Simulation summary

PET-MAD-S 1.6+D3(BJ) (machine-learned potential) gives RbYF4 (space group R-3m) a formation enthalpy of -4.04 eV per atom. MACE-MPA-0 (machine-learned potential) predicts that ZrMoCN (space group P3m1) has a formation enthalpy of -0.51 eV per atom. GGA-PBE predicts that Sr2HfGeO6 (space group Fm-3m) has a formation enthalpy of -2.78 eV per atom. DFT-LDA gives ScSbSe2Te (space group R3m) (remark: doubtful: it includes the strain energy of another functional's geometry) a formation enthalpy of -0.81 eV per atom. MS2 predicts that PtPd2CoSi4 (space group Pm) (remark: doubtful: it includes the strain energy of another functional's geometry) has a formation enthalpy of -0.48 eV per atom. PBE+D3(BJ) predicts that NbF5 (space group I4/m) has a formation enthalpy of -3.01 eV per atom. When NbF5 (C2/m) is measured, the formation enthalpy is -1814 kJ/mol (at 298 K, by fluorine combustion calorimetry). optB88-vdW predicts that Ag2InSn (space group P3m1) (remark: doubtful: it includes the strain energy of another functional's geometry) has a formation enthalpy of 0.13 eV per atom. GGA-PBEsol gives Zr7V (space group P-6m2) a formation enthalpy of 0.11 eV per atom.